Calculated properties

Calculations on pyrite-type PtBi2 (Pa-3, No. 205) with PBE yield an electronic density of states near the Fermi level (within about 0.4 eV) of 0.406 states/eV per atom.
Calculations on Ti4WC5 (R-3m, No. 166) (+2% [0001] uniaxial strain) with rSCAN yield an electronic density of states near the Fermi level (within about 0.2 eV) of 0.197 states/eV per atom.
With HSE06, we obtain for InScZnO4 (R3m, No. 160) (-1.5% [1-100] uniaxial strain) a computed minimum direct energy gap of 3.465 eV.
With HSE03, we obtain for CuScSiO4 (I2_12_12_1, No. 24) (at 3 gigapascals) a computed band gap of 2.74 eV.
Calculations on Y2Sc2AlN5 (R3m, No. 160) with PET-OMAD-S (machine-learned potential) yield a bulk modulus B of 188 GPa.
Calculations on In2AlBi3 (P3m1) with PBEsol yield a D_calc of 6.811 g cm⁻³, a mean NN distance of 2.827 angstrom, an a of 4.666 angstrom, a unit-cell parameter c of 11.43 angstrom and an average nearest-neighbor distance at the 4-coordinate Bi site of 2.858 angstrom.
Experimentally, Cd0.2Zn0.8Se (alloy, zincblende, F-43m) has a band gap of 2.37 eV (film, 300 K, spectroscopic ellipsometry). With PBE+D3, we obtain for CdZn4Se5 (I-4m2, No. 119) a computed minimum direct energy gap of 0.917 eV.
With PBE, we obtain for PtCuAl2 (P4mm) a volume per atom of 14.6 Å3/atom.
Calculations on YSc2Ga3N6 (Cm) with PBEsol (remark: doubtful) yield a hole effective mass (harmonic mean over directions) of 0.716 m0.
Measurements on AlGaO3 (alloy, R-3c) find a band gap of 6.45 eV (film, XPS energy-loss onset). With PBE0@PBE, we obtain for AlGaO3 (R3c, No. 161) a computed band gap of 6.05 eV.
With PBE+D3(BJ), we obtain for W2SSe3 (Pmn2_1, No. 31) (-1.5% equibiaxial strain in (001)) an a of 3.200 angstrom, a cell parameter along the b axis of 5.538 angstrom, a unit-cell parameter c of 12.73 angstrom, a D_calc of 9.371 g cm⁻³, a mean NN distance of 2.463 angstrom and a d_min(W–first shell) of 2.398 angstrom.
Calculations on Zr2HfCN2 (I4/mmm, No. 139) with SevenNet-l3i5 (machine-learned potential) yield an elastic modulus C44 of 119.7 GPa, a VRH Poisson's ratio of 0.267, a longitudinal sound velocity vl (polycrystalline) of 6.973 km/s, a transverse sound velocity vt of the polycrystalline aggregate of 3.933 km/s and a Debye temperature ΘD from the average sound velocity of 562.1 K.
With HSE06@PBE, we obtain for Hf2S3Se (P3m1) a computed band gap of 1.31 eV.
Calculations on TiHf2NbO8 (Pmmm, No. 47) (+2.4% equibiaxial strain in (100)) with SCAN (remark: doubtful) yield an electronic density of states near the Fermi level (within about 0.4 eV) of 0.207 states/eV per atom.
With PET-OMAD-S (machine-learned potential), we obtain for LiBiS2 (P3m1, No. 156) (at 6 gigapascals) (remark: doubtful) a volume per atom of 23.2 Å3/atom.
With r2SCAN, we obtain for Na2CoSnO4 (C2/m, No. 12) a highest spin moment of any atom of 2.568 Bohr magnetons.
Calculations on MgCr2O4 (Cmc2_1, No. 36) (-0.5% [001] uniaxial strain) with PBE (remark: doubtful) yield a hole effective mass (harmonic mean over directions) of 8.598 m0.
Calculations on AlMn (Pm-3m, No. 221) with SCAN (remark: not the ground state; doubtful) yield an electronic density of states near the Fermi level (within about 0.4 eV) of 1.381 states/eV per atom.
With LDA, we obtain for CoAl5 (R-3c) a volume per atom of 13.8 Å3/atom.
With GLLB-SC, we obtain for cubic perovskite BaTiO3 ([110] axis strained by +1%, remaining dimensions unchanged) (remark: doubtful) a hole effective mass (harmonic mean over directions) of 1.394 m0.
Calculations on Pb2AlNbO6 (P4/mmm, No. 123) with PBE0@PBE yield a computed minimum direct energy gap of 2.991 eV.
With r²SCAN+D3(BJ), we obtain for TlGaPAs (Pmm2) a min. optical phonon freq. at Γ (imag. as negative) of 51.10 1/cm.
Calculations on Sc2GaAlO6 (R3) with LDA yield a me* of 2.68 m0.
With TPSS, we obtain for TaV3C4 (Cmmm) (remark: doubtful: it includes the strain energy of another functional's geometry) an E_f of -0.56 eV atom⁻¹.
Calculations on CaBe2N2 (P-3m1) with LDA yield a me* of 0.63 m0.
With PBE, we obtain for PtNi5 (Pmmm, No. 47) a volume per atom of 11.8 Å3/atom.
Calculations on ScNbO4 (P-4m2, No. 115) with MACE-MPA-0 (machine-learned potential) (remark: without LO-TO splitting) yield a highest-frequency Γ mode without LO–TO splitting of 612 1/cm.
Calculations on MnFe2Ge (R-3m, No. 166) (-3% equibiaxial strain in (0001)) with PBE (remark: doubtful) yield an a of 3.906 angstrom, a unit-cell parameter c of 10.08 angstrom, a D_calc of 8.946 g cm⁻³, a mean NN distance of 2.401 angstrom, a d_min(Fe–first shell) of 2.396 angstrom and a longest Fe–X distance (X = first-shell neighbor) of 2.851 angstrom.
With rVV10, we obtain for SnPt2WS8 (Cm, No. 8) an E_f of -0.45 eV atom⁻¹.
Calculations on Al3P2As (Cm, No. 8) with optB86b-vdW (remark: doubtful) yield a me* of 0.32 m0.
With PBEsol, we obtain for TaNb5N6 (P-62m, No. 189) (-1.6% equibiaxial strain in (0001)) an electronic density of states near the Fermi level (within about 0.4 eV) of 0.184 states/eV per atom, a strain energy Es of 13.38 meV per atom and an avg. in-plane stress (+ = tension) of -12.85 GPa.
With PBEsol, we obtain for Ti2P (P-62m, No. 189) an electronic density of states near the Fermi level (within about 0.2 eV) of 0.867 states/eV per atom.